DFT results

When a (100) thin film of Hf1 Si1 Ta1 (roughly 11 angstroms thick, using the ordered phase's crystallographic axes, outermost tantalum atoms replaced by niobium) is calculated with HSE06, the vacuum work function is 4.1 eV.

When Pb4 S2 Se1 Sn4 Te5 (space group P2/m) is calculated with r²SCAN, the atomic volume is 31 Å³ per atom.

When a Ga substitutional on Ge in zinc germanate (Zn$_2$GeO$_4$) (space group I4$_1$/amd) (1/4 substitution) is calculated with PBEsol, the energy of substitution is 1.1 eV.

When a neutral Nb-site vacancy (site 2 of 5) in ordered Ta$_{0.375}$Nb$_{0.625}$P (space group Cm) (32-atom cell, chemical potentials of the pure elements) is calculated with r2SCAN+SOC (remark: doubtful: it includes the strain energy of another functional's geometry), the formation energy E$_f$ is 4.7 eV.

When Hf substituting for Sc in Sc4RuIr3 (space group I4/mmm) (1 in 16) is calculated with PBEsol, the energy of substitution is -0.3 eV.

We ran r2SCAN+D3(BJ) on a sheet of Pt2Se3Te (space group P21/m) (2 layers) and found that its vacuum work function is 4.9 eV.

We ran HSE06 on Nb1 O5 Ta1 (space group Cm) and found that its G$_H$ is 26.06 GPa, its E$_{Hill}$ is 69.54 GPa, its energy relative to the composition-weighted average of Nb$_2$O$_5$ and Ta$_2$O$_5$ in their C2/m forms is 1.983 meV per atom, its Poisson's ratio (Hill) is 0.334, its aggregate compressional wave velocity V$_P$ is 4.715 km s⁻¹ and its transverse elastic wave velocity in the polycrystal is 2.353 km s⁻¹.

We ran HSEsol on Al8 Fe4 Lu1 (space group I4/mmm) and found that its electronic DOS in a window of about ±0.4 eV centered on the Fermi energy is 0.329 states/eV per atom, its spin polarisation in the vicinity of the Fermi level is -29.26 % and its highest spin moment of any atom is 2.564 μ_B. Experimentally, it has an ordered moment of 1.3 μB (for Fe).